DFT results

Compound	Space group	Case	Theory	Remark	Result	experimental value
AlAs2B3P2	#35	-	DFT (r2SCAN)	-	a-axis lattice constant 6.920 Å; cell parameter along the b axis 6.984 Å; lattice parameter c 4.923 Å; density ρ 3.785 g/cm³; average nearest-neighbor distance 2.090 Å; average distance between P and its 4 nearest neighbours 2.099 Å	-
AlGaSSe2	#9	-	DFT (r2SCAN)	-	a-axis lattice constant 6.611 Å; cell parameter along the b axis 11.63 Å; lattice parameter c 6.660 Å; density ρ 3.925 g/cm³; average nearest-neighbor distance 2.291 Å; conventional-cell β 108.6 degrees	-
AsIn4P3	#156	-	hybrid DFT (HSE06)	-	a-axis lattice constant 4.202 Å; lattice parameter c 13.79 Å; density ρ 4.938 g/cm³; average nearest-neighbor distance 2.569 Å	-
Sr2AuSb	P4/mmm	-	DFT (PBEsol)	-	a-axis lattice constant 5.448 Å; lattice parameter c 3.940 Å; density ρ 7.015 g/cm³; average nearest-neighbor distance 3.362 Å	-
VRuPtAu	Pmmm	-3% biaxial strain in the (100) plane	DFT (r2SCAN)	doubtful	a-axis lattice constant 3.945 Å; cell parameter along the b axis 3.753 Å; lattice parameter c 3.925 Å; density ρ 15.54 g/cm³; average nearest-neighbor distance 2.715 Å; shortest V–X distance (X in the first shell) 2.715 Å	-
AuGaLaZn2	#119	-	DFT (PBEsol)	-	a-axis lattice constant 4.317 Å; lattice parameter c 10.49 Å; density ρ 9.116 g/cm³; average nearest-neighbor distance 2.657 Å	-
Ge2N8SiSn3	#160	at 3 GPa	DFT (r2SCAN)	-	a-axis lattice constant 6.030 Å; lattice parameter c 14.74 Å; density ρ 6.884 g/cm³; average nearest-neighbor distance 1.920 Å; shortest N–X distance (X in the first shell) 1.776 Å; longest N–neighbour distance in the first coordination sphere 2.135 Å	-
ZrGeO4	I41/a	+1.5% biaxial strain in the (001) plane	hybrid DFT (HSE06)	-	a-axis lattice constant 4.935 Å; lattice parameter c 10.42 Å; density ρ 5.964 g/cm³; average nearest-neighbor distance 1.844 Å; shortest O–X distance (X in the first shell) 1.779 Å; longest O–neighbour distance in the first coordination sphere 1.779 Å	unstrained ZrGeO4 (scheelite type, I41/a): a = 4.87, c = 10.57 Å
anatase titanium dioxide	-	-	DFT (r2SCAN)	-	a-axis lattice constant 3.778 Å; lattice parameter c 9.584 Å; density ρ 3.878 g/cm³; average nearest-neighbor distance 1.933 Å	a = 3.785, c = 9.513 Å (anatase, powder, diffraction database), density 3.9 g/cm³ (anatase)
GeSiTi2	#10	-	DFT (r2SCAN)	-	a-axis lattice constant 2.862 Å; cell parameter along the b axis 3.773 Å; lattice parameter c 5.727 Å; density ρ 5.365 g/cm³; average nearest-neighbor distance 2.612 Å; conventional-cell β 100.5 degrees	-
CdHgSTe	#25	under biaxial strain of -0.8% in the (001) plane	DFT (r2SCAN)	-	a-axis lattice constant 4.401 Å; cell parameter along the b axis 4.404 Å; lattice parameter c 12.40 Å; density ρ 6.530 g/cm³; average nearest-neighbor distance 2.666 Å; shortest Cd–X distance (X in the first shell) 2.566 Å	-
AgAuPt2	#10	under biaxial strain of +2% in the (001) plane	DFT (r2SCAN)	-	a-axis lattice constant 4.958 Å; cell parameter along the b axis 2.859 Å; lattice parameter c 4.929 Å; density ρ 17.52 g/cm³; average nearest-neighbor distance 2.849 Å; shortest Ag–X distance (X in the first shell) 2.849 Å	-
niobium pentoxide	#12	under uniaxial strain of +0.8% in the [100] direction	DFT (r2SCAN)	-	a-axis lattice constant 8.406 Å; cell parameter along the b axis 6.756 Å; lattice parameter c 5.547 Å; density ρ 3.603 g/cm³; average nearest-neighbor distance 1.853 Å; shortest O–X distance (X in the first shell) 1.816 Å	unstrained Nb2O5 (phase not stated): density 4.47 g/cm³ (theoretical (fully dense))
CuIn2PSe2	#119	at 2 GPa	DFT (r2SCAN)	-	a-axis lattice constant 4.111 Å; lattice parameter c 17.22 Å; density ρ 5.500 g/cm³; average nearest-neighbor distance 2.464 Å; shortest P–X distance (X in the first shell) 2.526 Å; longest P–neighbour distance in the first coordination sphere 2.526 Å	-
Cu2SnS3	Cc	at 3 GPa	DFT (PBEsol)	-	a-axis lattice constant 6.518 Å; cell parameter along the b axis 11.28 Å; lattice parameter c 6.537 Å; density ρ 5.019 g/cm³; average nearest-neighbor distance 2.266 Å; shortest Sn–X distance (X in the first shell) 2.396 Å	Cu2SnS3 (Cc): a = 6.653, b = 11.537, c = 6.665 Å (single crystal, single-crystal X-ray diffraction, on the paper's own axes); Cu2SnS3 (monoclinic, Cc) at ambient pressure: density 4.708 g/cm³ (X-ray density)
I4KRb3	#65	under biaxial strain of -3% in the (001) plane	DFT (r2SCAN)	-	a-axis lattice constant 10.05 Å; cell parameter along the b axis 14.21 Å; lattice parameter c 5.310 Å; density ρ 3.514 g/cm³; average nearest-neighbor distance 3.538 Å; shortest K–X distance (X in the first shell) 3.491 Å	-